Calculations on MgO [Fm-3m] with r²SCAN+U yield a formation energy per atom of -3.0 eV/atom. As measured, MgO (Fm-3m) has a formation enthalpy of -601.6 kJ/mol (298 K, microcrystal).

With r²SCAN+DMFT at 600 K, we obtain for Ni2Pd3 [I4/mmm] (double counting: following, bands: r2scan, kelvin: 600) a percentage of magnetic-ion-derived states at the poorer edge of the DMFT gap E_g, reported as 0 if E_g is zero or set by a wide band of 0.00 %.

Calculations on AgAlO3 [Pmma] with r²SCAN yield a ρ_calc of 4.86 g/cm^3, an energy above the lowest-energy combination of other phases of 196 meV/atom and a crystal binding energy relative to isolated atoms of 4.54 eV/atom.

With r²SCAN, we obtain for a (100) slab of LuCo3Cr4O12 [Im-3] a specific surface energy of 2.3 J/m².

With r²SCAN, we obtain for Li23(O2)24 [C2/m] a formation energy per atom of -0.9 eV/atom.

Calculations on Ti3O5 [Cmc2_1] with r²SCAN+U yield a computed E_g of 0.7 eV. Experiment gives Ti3O5 (C2/m) a band gap of 0.3 eV (single crystal, 295 K, onset of optical conductivity from polarized reflectivity).

With r²SCAN, we obtain for InWN3 [Cmme] a formation energy per atom of -0.2 eV/atom.

Calculations on Na2NbSe3 [P6_3/mcm] (bands: r2scan, kelvin: 600) with r²SCAN+DMFT on the frontier bands at 600 K, paramagnetic yield an E_g from paramagnetic frontier-band DMFT of 0.0 eV and a single-axis long-lived local moment of the paramagnetic phase with the frontier bands treated in DMFT of 0.7 μ_B.

Calculations on WMoN4 [Imm2] with r²SCAN yield a computed E_g of 1.2 eV.

Calculations on Ni3VO5 [P-1] with r²SCAN+U yield a formation energy per atom of -1.6 eV/atom.

Calculations on B4C [Cm] with r²SCAN yield a G of 212 GPa and a modulus of elasticity of 495 GPa. Experiment gives B4C (R-3m) a Young's modulus of 450 GPa (technical ceramic). Experiment gives B4C (rhombohedral, R-3m) a shear modulus of 185 GPa.

Calculations on BaV2Sb2 [I4/mmm] with r²SCAN (remark: the magnetic order is undecided) yield a net magnetic moment μ of 1.2 μ_B/atom.

With r²SCAN, we obtain for Pt3RhO5 [Pm] an atomic volume of 12 Å^3/atom.

Calculations on Pr3Ru2O8 [P4/mmm] with r²SCAN (remark: 4f moments left out) yield a net magnetic moment μ of 0.0 μ_B/atom.

With r²SCAN+rVV10, we obtain for Rb3SmSb2 [Cmce] a formation energy per atom of -0.7 eV/atom.

With r²SCAN, we obtain for HgIn2GeAs4 [I-42m] an atomic volume of 27 Å^3/atom.